Calculated properties

Calculations on In2Ga2AlN5 [Imm2] (+2% biaxial strain in the (001) plane) with GGA-PBEsol yield a directionally averaged hole effective mass (harmonic mean) of 0.259 m₀, an E_strained − E_unstrained of 6.077 meV atom⁻¹ and a half-trace of the in-plane stress tensor (compression negative) of 3.806 GPa.
In the lab, Co2O4Si (Pnma) shows a volume of 10.51 Å³/atom (2 K, diffraction). Calculations on cubic Co₂O₄Si [No. 227] with PET-OMat-S (machine-learned potential) yield a mean atomic volume of 9.8 Å³ per atom.
Calculations on a two-dimensional structure of CrSe₂ (in-plane uniaxial ε = +1%, ⊥ shortest lattice translation) with LDA yield a DOS near EF (about ±0.2 eV) of 0.876 states/eV per atom, a spin polarisation of the electronic states near the Fermi level of 88.80 %, a largest local magnetic moment (spin contribution) of 2.272 Bohr magnetons, an E_strained − E_unstrained of 0.482 meV atom⁻¹ and a 2D uniaxial stress σ (positive in tension) of 0.561 N/m.
Calculations on trigonal NbS₂Se₂W [No. 156] (-2.4% biaxial strain parallel to (0001)) with GFN1-xTB (tight binding) yield a computed energy band gap of 0.00 eV.
With r²SCAN, we obtain for monoclinic GeHfO₇Sc₂ [No. 8] a mean atomic volume of 13.5 Å³ per atom.
Calculations on tetragonal FeMnPd₆ [No. 123] (keeping the MnFeNi₆ lattice) with vdW-DF yield a DOS near EF (about ±0.2 eV) of 0.605 states/eV per atom, a spin polarisation of the electronic states near the Fermi level of -4.07 % and a largest local magnetic moment (spin contribution) of 3.274 Bohr magnetons.
With WC, we obtain for TiWO5 [Pmm2] a computed energy band gap of 0.00 eV.
With PBE+D3(BJ), we obtain for InGa7Se7S [P3m1] a computed energy band gap of 0.78 eV.
With MACE-MPA-0 (machine-learned potential), we obtain for rhombohedral As₂MgSi [No. 166] a mean atomic volume of 18.8 Å³ per atom.
Calculations on orthorhombic HfO₈Ti₂V [No. 47] with GGA-PBE yield an a of 3.037 Å, a b lattice parameter of 6.588 Å, a c-axis lattice parameter of 6.635 Å, a density of 5.668 g/cm^3, a mean nearest-neighbour distance of 1.969 Å and a shortest O nearest-neighbour distance of 1.922 Å.
Calculations on hexagonal MoS₄Ti [No. 187] (-3% biaxial strain parallel to (0001)) with PBE+D3(BJ) yield an a of 3.122 Å, a c-axis lattice parameter of 11.98 Å, a density of 4.469 g/cm^3, a mean nearest-neighbour distance of 2.386 Å, a shortest Mo nearest-neighbour distance of 2.392 Å and a longest Mo bond length in the first coordination shell of 2.392 Å.
Calculations on trigonal Al₃Ga₂N₆Y [No. 156] with PET-OMat-S (machine-learned potential) (remark: doubtful: the cell is unstable against strain in DFT) yield an elastic modulus C44 of 6.24 GPa and a Poisson's ratio (Hill) of 0.386.